Simulation summary

According to DFT-HSE06, KTb$_2$CuTe$_4$ [Cmcm] (remark: 4f levels left out) has a computed min. direct gap of 1.53 eV.
At the r2SCANh level, SrZrO3 [Pnma] shows a computed min. direct gap of 5.18 eV, a mass density of 5.46 g cm⁻³ and an E$_{hull}$ (compound itself excluded from the hull) of -39 meV/atom. Experimentally, it has a density of 5.48 g/cm³.
According to DFT-HSE06, CsNdCdTe3 [Cmcm] (remark: 4f levels left out) has a computed min. direct gap of 2.22 eV.
According to DFT-HSE06, InNb$_3$O$_9$ [P2$_1$] has a computed min. direct gap of 4.42 eV and a bandgap calculated with spin–orbit coupling (SOC) of 4.29 eV.
At the r2SCANh level, iron(II) orthogermanate (Fe$_2$GeO$_4$) [Fd$\bar{3}$m] shows a computed min. direct gap of 1.78 eV, a mass density of 5.59 g cm⁻³ and an E$_{hull}$ (compound itself excluded from the hull) of 7 meV/atom. When it is measured, the optical gap is 2.3 eV (spinel, single crystal, approximate, optical absorption edge) and the density is 5.51 g/cm³ (spinel, X-ray density, natural brunogeierite).
At the r2SCANh level, LiBi$_3$O$_6$ [P2$_1$/c] shows a computed min. direct gap of 2.84 eV, a bandgap calculated with spin–orbit coupling (SOC) of 2.72 eV, a mass density of 8.97 g cm⁻³ and an E$_{hull}$ (compound itself excluded from the hull) of 50 meV/atom.
According to DFT-HSE06, Ba$_3$SrTa$_2$O$_9$ [P6$_3$/mmc] has a computed min. direct gap of 5.55 eV, a bandgap calculated with spin–orbit coupling (SOC) of 5.51 eV, a mass density of 6.69 g cm⁻³ and an E$_{hull}$ (compound itself excluded from the hull) of 18 meV/atom.
According to DFT-HSE06, Cu$_2$CdSnTe$_2$S$_2$ [Fmm2] has a computed min. direct gap of 0.63 eV, a bandgap calculated with spin–orbit coupling (SOC) of 0.56 eV, a mass density of 5.46 g cm⁻³ and an E$_{hull}$ (compound itself excluded from the hull) of 47 meV/atom.
At the DFT-HSE06 level, sulvanite Cu3NbSe4 [P-43m] shows a computed min. direct gap of 2.79 eV, a bandgap calculated with spin–orbit coupling (SOC) of 2.23 eV, a mass density of 5.26 g cm⁻³ and an E$_{hull}$ (compound itself excluded from the hull) of -132 meV/atom. Experiment gives Cu3NbSe4 (P-43m) a smallest direct gap of 2.45 eV (powder, optical absorption) and a band gap of 2.13 eV (optical).
According to DFT-HSE06, SrCuSF [P4/nmm] has a computed min. direct gap of 2.92 eV. In the lab, it shows a band gap of 3.1 eV.
According to DFT-HSE06, CdZn$_2$S$_3$ [Cc] has a computed min. direct gap of 2.87 eV and a bandgap calculated with spin–orbit coupling (SOC) of 2.85 eV.
At the DFT-HSE06 level, Pb5Zr3Ti2O15 [Cm] shows a computed min. direct gap of 3.86 eV.
At the HSE06+D3 level, bismuth triselenide (Bi$_2$Se$_3$) [Pnma] shows a computed min. direct gap of 1.47 eV, a mass density of 8.19 g cm⁻³ and an E$_{hull}$ (compound itself excluded from the hull) of -62 meV/atom. Experiment gives Bi2Se3 (hexagonal, R-3m) a density of 7.5 g/cm³ (298 K). Experiment gives Bi2Se3 (tetradymite, R-3m) a band gap of 0.27 eV (298 K).
According to DFT-HSE06, Cd(NH$_2$)I [Pnma] has a computed min. direct gap of 3.56 eV.
According to r2SCAN+rVV10, NbICl$_3$ [Immm] has a computed min. direct gap of 1.26 eV.
According to DFT-HSE06, beta-InSe [P63/mmc] has a computed min. direct gap of 1.11 eV and a bandgap calculated with spin–orbit coupling (SOC) of 1.08 eV. In the lab, InSe (P63/mmc) shows a band gap of 1.34 eV (12 K, photoluminescence) and a band gap of 1.34 eV (as the energy of the lowest free exciton, at 17 K, by optical absorption, on a single crystal).
According to DFT-HSE06, SrNb$_6$O$_{16}$ [Amm2] has a computed min. direct gap of 3.79 eV.
According to HSE06+D3, ordered Hg$_{0.8}$Zn$_{0.2}$Te [R3m] has a computed min. direct gap of 0.34 eV, a mass density of 7.75 g cm⁻³ and an E$_{hull}$ (compound itself excluded from the hull) of 12 meV/atom.
At the DFT-HSE06 level, Ba2Ge2Te5 [Pna21] shows a computed min. direct gap of 1.43 eV and a bandgap calculated with spin–orbit coupling (SOC) of 1.30 eV.
According to DFT-HSE06, Zr$_3$SnO$_8$ [P2] has a computed min. direct gap of 5.35 eV.
At the DFT-HSE06 level, MgB$_9$N [R$\bar{3}$m] shows a computed min. direct gap of 2.43 eV.
At the DFT-HSE06 level, K$_4$(C$_4$H$_4$O$_6$)$_2$·H$_2$O [C2] shows a computed min. direct gap of 6.37 eV.
According to DFT-HSE06, Cu2CdSnTe3S [Cm] has a computed min. direct gap of 0.73 eV.
According to DFT-HSE06, Cu$_2$GaBS$_4$ [I$\bar{4}$] has a computed min. direct gap of 3.10 eV, a mass density of 4.23 g cm⁻³ and an E$_{hull}$ (compound itself excluded from the hull) of 9 meV/atom.